Compound	Symmetry	System	Functional	Remark	Result	lab value
polar orthorhombic ZrO2	-	(1 0 0) surface, 10.5 Å film	DFT-PBEsol	-	mean nearest-neighbour distance 2.027 Å; vertical distance between the film's topmost and bottommost nuclei 9.792 Å; smallest interatomic separation 2.017 Å	-
EuGa4	I4/mmm	-	PET-OMat-S (machine-learned potential)	-	ΔEf -0.45 eV per atom	-
ordered Sn0.5Ge0.25Si0.25	No. 160	substitutional Bi impurity at the Sn site (next to 1 Ge and 3 Si), 1 in 14	DFT-PBEsol	doubtful	energy of substitution 0.68 eV	-
LaSO	No. 64	(1 1 0) surface, 8.1 Å film	DFT (LDA)	-	calculated direct band gap 1.966 eV	-
ordered ZnS0.4Se0.4Te0.2	No. 119	(1 0 0) surface, 8.1 Å film	Stillinger-Weber (force field)	-	γ_surf 0.94 J/m2	-
ScGe2SbS5	No. 156	free-standing 2D crystal, 2 layers	rVV10	doubtful	ionisation energy 6.74 eV	-
Al2NP	No. 160	substitutional C impurity at the P site, 1 in 7	DFT-PBEsol	doubtful: the moment doesn't fit the electron count, so bands are partly filled on this k-mesh	net spin magnetization integrated over the cell 0.554 Bohr magnetons; max. atomic spin moment ms 0.040 Bohr magnetons	-
SiC	No. 8	neutral Si vacancy (site 5 of 5), 30-atom cell	DFT-r2SCAN	-	mean radial displacement of the defect's first coordination shell (positive outward) 0.198 Å; maximum host-atom displacement Δr_max 0.795 Å	-
rock-salt PbSe	Fm-3m	-	DFT-PBEsol	-	volume 28.3 A^3/atom	volume = 28.71 Å³/atom (diffraction)
ordered YSc1.5In0.5N3	No. 8	-	AM05	-	volume 12.6 A^3/atom	-
CdI2-type TiTe2	-	-	PBEsol+D3(BJ)-ATM	-	near-Fermi-level density of states (DOS, window half-width ≈ 0.2 eV) 0.469 states/eV per atom; average vF 4.840 10⁵ m/s	-
Hf3SnSe2S6	No. 12	free-standing 2D crystal, 2 layers	r²SCAN+D3(BJ)	-	mean nearest-neighbour distance 2.566 Å; thickness between the outermost atoms 9.307 Å; mean interlayer spacing ⟨d⟩ 6.048 Å	-